Computed values

TaBO4 (space group I4_1/amd) | r2SCAN+rVV10 | total magnetic moment per atom 0.00 Bohr magnetons per atom
AgZnInTe3 (space group I-42d) | HSE | total magnetic moment per atom 0.00 Bohr magnetons per atom
SrPdTeO6 (space group P-31c) | r2SCAN+rVV10 | V/N 13.9 Å³/atom
Zr5CdPb3 (space group P6_3/mcm) | Ziman's formula (on r2SCAN's electron-phonon coupling, with PBEsol's spin-orbit correction) | temperature coefficient of the phonon-limited resistivity at 300 K (r2SCAN, with any spin-orbit correction) 0.348 % per K
chalcopyrite MgSnAs2 (space group I-42d) | AMSET without the carriers' screening of phonons (r2SCAN's bands fitted to HSE06's, with spin-orbit coupling) | n-type carrier mobility at 600 K computed with AMSET 598 cm²/Vs | Seebeck coefficient calculated with AMSET at 600 K and an electron concentration of 10¹⁹ cm⁻³ -129 μV/K | μ_e (AMSET, 600 K, second-best axis) 573 cm²/Vs | 1/τ_POP (electrons, pure crystal, 600 K) 23.3 per ps | relative contribution of polar optical phonons to electron scattering in the pure crystal at 600 K 95 % | best-to-worst-axis S²σ ratio at 600 K from AMSET, at the electron concentration that maximizes the best-axis S²σ 1.1
Ge3AsP2 (space group C2/m) | r²SCAN | E_f -0.04 eV atom⁻¹
Ti2VO4 (space group C2/m) | r2SCAN+U | μ_0M_s 0.00 T | energy advantage of parallel spin alignment over the best alternative arrangement -129 meV per magnetic atom
Tl3F5 (space group Pnma), gap: G0W0, wavelength: 589, thickness: 500 | r2SCAN with independent particles and G0W0's gap | spread of the absorption onset energy E_onset between polarisations 0.35 eV | abs. coeff. (589 nm) 0.00 per μm | theoretical maximum solar cell efficiency for a film 500 nm thick 0.0 % | ion-clamped dielectric constant within the independent-particle approximation (IPA) 3.19 | V-number 36.3
LiCa2FeN2 (space group P42/mnm) | r²SCAN | V/N 15.7 Å³/atom
Hf3FeCo8 (space group R3m) | r²SCAN | maximum local magnetic moment 3.13 Bohr magnetons | μ_0M_s 0.95 T | absolute value of the spin polarization at E_F 32 % | energy advantage of parallel spin alignment over the best alternative arrangement 30 meV per magnetic atom
HfZr2N4 (space group Cmcm) | HSE | calculated electronic band gap 0.75 eV
HfIr2Zn (space group Fm-3m) | r²SCAN | D_calc 16.94 g/cc | decomposition energy (negative if stable) -45 meV atom⁻¹ | cohesion energy 6.32 eV atom⁻¹ | density of states at the Fermi level 0.08 per eV per atom
Zn3WN4 (space group Pmn21), (120) surface | r2SCAN+rVV10 | surface energy per unit area 1.31 J m-2
low-temperature orthorhombic La2NiO4 | r2SCAN+U | maximum local magnetic moment 1.61 Bohr magnetons | μ_0M_s 0.00 T | energy advantage of parallel spin alignment over the best alternative arrangement -120 meV per magnetic atom [experiment: ordered moment = 1.7 μB (for Ni, roughly, by neutron diffraction)]
W2C (space group P-31m) | r²SCAN | width of the energy window where the principal components of Re ε differ in sign 0.00 eV | C*_ab 1 | L* 77 | a* value 0.00 | b* 1 | minimum ħω_p over polarizations 5.02 eV
In2PbSe(211) (space group I-42d) | r2SCAN+rVV10 | surface energy per unit area 0.45 J m-2